DFT results

GAM run on Ga₃B₃As₄Sb₂ in P3m1, -3.6% biaxial strain in the (0001) plane, other dimensions held finished: theoretical band gap = 0.00 eV
DD-r²SCANH run on HP3-SiS₂, +3.6% shear strain between [110] and [001] finished: theoretical band gap = 4.96 eV
DD-RSH-CAM run on chalcopyrite AgAlSe₂, +0.5% biaxial strain in the (001) plane finished: theoretical band gap = 2.67 eV [measured: unstrained AgAlSe2 (I-42d): band gap 2.55 eV]
WC run on Fe₆PtPd in Fm3̄m, +0.5% uniaxial strain along [001] finished: theoretical band gap = 0.00 eV